Within PET-OMAD-S (machine-learned potential), Al₅Sb₄Bi in No. 119 is found to have a K0 of 50 GPa.
Hf2Si2SeS in P4mm was studied in GGA-PBE, where its K0 equals 111 GPa.
Within GGA-PBE, the calcium tin oxide Ca₃SnO in No. 221 (in the unit cell of Sr₃SnO) is found to have a K0 of 21 GPa.
the lanthanum iron aluminum oxide La₂FeAlO₆ in No. 123 was studied in SevenNet-l3i5 (machine-learned potential), where its K0 equals 102 GPa.
ZnSiN₂ in No. 156 was studied in GGA-PBE, where its K0 equals 155 GPa.
Within PET-OMAD-S (machine-learned potential), La2PtZnGe2 in P-6m2 is found to have a K0 of 81 GPa.
Within MACE-MPA-0 (machine-learned potential), the strontium zirconium hafnium oxide Sr₂ZrHfO₆ in No. 99 is found to have a K0 of 142 GPa.
rock-salt VC was studied in GGA-PBE, where its K0 equals 305 GPa.
TaCo3 in Pm-3m (on the lattice of TaRu3) was studied in PW91, where its K0 equals 83 GPa.
the molybdenum cobalt nickel silicide MoCoNiSi₆ in No. 44 was studied in PET-OMat-S (machine-learned potential), where its K0 equals 150 GPa.
Within GGA-PBEsol, Pd₃Cu intermetallic in No. 139 is found to have a K0 of 195 GPa.
Within SevenNet-0 (machine-learned potential), NbZrSi2O8 in I-4m2 is found to have a K0 of 188 GPa.
the hafnium niobium oxide HfNbO₄ in No. 11 was studied in SevenNet-l3i5 (machine-learned potential) (remark: doubtful: it relaxed to a cell whose proportions differ from the given one's by over 8%), where its K0 equals 154 GPa.
the tungsten molybdenum sulfide W₂MoS₉ in No. 65 was studied in PET-OMAD-S (machine-learned potential), where its K0 equals 74 GPa.
Within GFN1-xTB (tight binding), the indium aluminum phosphide In₅AlP₆ in No. 156 is found to have a K0 of 68 GPa.
the zirconium niobium silicide ZrNbSi₄ in No. 13 was studied in SevenNet-0 (machine-learned potential), where its K0 equals 138 GPa.
Within PET-OMAD-S (machine-learned potential), the tantalum tungsten boride TaWB₂ in No. 166 is found to have a K0 of 261 GPa. When Ta0.5W0.5B (alloy, Cmcm) is measured, the bulk modulus is 337 GPa (radial X-ray diffraction in a diamond-anvil cell).
the platinum palladium nickel silicide PtPd₂NiSi₄ in No. 6 was studied in PET-OMat-S (machine-learned potential), where its K0 equals 153 GPa.
Within EAM (force field), FeCo₃PdNi₃ intermetallic in No. 115 is found to have a K0 of 161 GPa.
Within MACE-MPA-0 (machine-learned potential), TiCo₂Ni intermetallic in No. 123 is found to have a K0 of 215 GPa.
Within MACE-MPA-0 (machine-learned potential), cubic perovskite ZrCdO₃ is found to have a K0 of 158 GPa.
Ti2S3Se in P3m1 was studied in PBE+D3(BJ), where its K0 equals 45 GPa.
CoCu₃ intermetallic in No. 166 was studied in EAM (force field), where its K0 equals 134 GPa.
Within MACE-MPA-0 (machine-learned potential), CeAsO₄ in No. 88 is found to have a K0 of 119 GPa.
Within MACE-MPA-0 (machine-learned potential), the manganese zirconium oxide MnZrO₃ in No. 161 (remark: not the ground state) is found to have a K0 of 162 GPa.
Within PET-OMat-S (machine-learned potential), PrOCl in No. 129 is found to have a K0 of 73 GPa.
Within PET-OMat-S (machine-learned potential), the rubidium tin bromide RbSnBr₃ in No. 221 is found to have a K0 of 19 GPa.
Ge4N4OS in Cm was studied in MACE-MPA-0 (machine-learned potential), where its K0 equals 74 GPa.
Within GFN1-xTB (tight binding), the indium gallium aluminum nitride In₃Ga₂AlN₆ in No. 156 is found to have a K0 of 87 GPa.
Within GGA-PBEsol, CuScOTe in No. 25 is found to have a K0 of 81 GPa.
Within r²SCAN, SnSi5 in P3m1 (on the lattice of GeSi5) is found to have a K0 of 116 GPa.
Within DFT-LDA, CsCl-type PtSc is found to have a K0 of 163 GPa.